Computed values

According to PET-MAD-S 1.6 (machine-learned potential), orthorhombic TaW$_{2}$MoP$_{4}$ (space group No. 38) (remark: without LO-TO splitting) has a highest phonon wavenumber at q = 0 (without LO–TO splitting) of 444 cm-1.

At the PBEsol level, monoclinic InAl$_{2}$GaP$_{2}$Sb$_{2}$ (space group No. 6) (in the InAl$_{2}$GaAs$_{2}$Sb$_{2}$ lattice) (remark: without LO-TO splitting) shows a highest phonon wavenumber at q = 0 (without LO–TO splitting) of 398 cm-1.

According to HSE06, Hg2Be4S3Se3 (space group P3m1) (remark: without LO-TO splitting) has a highest phonon wavenumber at q = 0 (without LO–TO splitting) of 651 cm-1.

At the HISS level, Mg3Nb2O8 (space group C2/m) (remark: without LO-TO splitting) shows a highest phonon wavenumber at q = 0 (without LO–TO splitting) of 898 cm-1.

According to HSE06, orthorhombic tantala (Ta$_{2}$O$_{5}$) (space group No. 65) (3 GPa) (remark: without LO-TO splitting) has a highest phonon wavenumber at q = 0 (without LO–TO splitting) of 885 cm-1.

According to HSE06, Ba2CoAgC (space group P4/mmm) (remark: without LO-TO splitting) has a highest phonon wavenumber at q = 0 (without LO–TO splitting) of 591 cm-1.

At the MEAM (force field) level, orthorhombic TiNi$_{2}$ (space group No. 63) (+2% uniaxial deformation along [010]) (remark: doubtful: it relaxed to a cell whose proportions differ from the given one's by over 8%; without LO-TO splitting) shows a highest phonon wavenumber at q = 0 (without LO–TO splitting) of 302 cm-1.

According to PET-MAD-S 1.6 (machine-learned potential), orthorhombic Ca$_{3}$SiO (space group No. 74) (-1% equibiaxial strain in (001)) (remark: without LO-TO splitting) has a highest phonon wavenumber at q = 0 (without LO–TO splitting) of 411 cm-1.

According to PBEsol, tetragonal Ba$_{2}$ZrTiN$_{4}$ (space group No. 82) (remark: without LO-TO splitting) has a highest phonon wavenumber at q = 0 (without LO–TO splitting) of 805 cm-1.

At the PBEsol level, Ba2CuIn (space group Fm-3m) (remark: without LO-TO splitting) shows a highest phonon wavenumber at q = 0 (without LO–TO splitting) of 99 cm-1.

At the GFN1-xTB (tight binding) level, GeBi2Te4 (space group R-3m) (+1.5% uniaxial strain along [1-100]) (remark: without LO-TO splitting) shows a highest phonon wavenumber at q = 0 (without LO–TO splitting) of 178 cm-1. When unstrained GeBi2Te4 (R-3m) is measured, the highest zone-centre phonon is 152 cm⁻¹ (single crystal, 300 K, Raman scattering).

According to PBEsol, tetragonal WAg$_{2}$Ni (space group No. 123) (remark: without LO-TO splitting) has a highest phonon wavenumber at q = 0 (without LO–TO splitting) of 251 cm-1.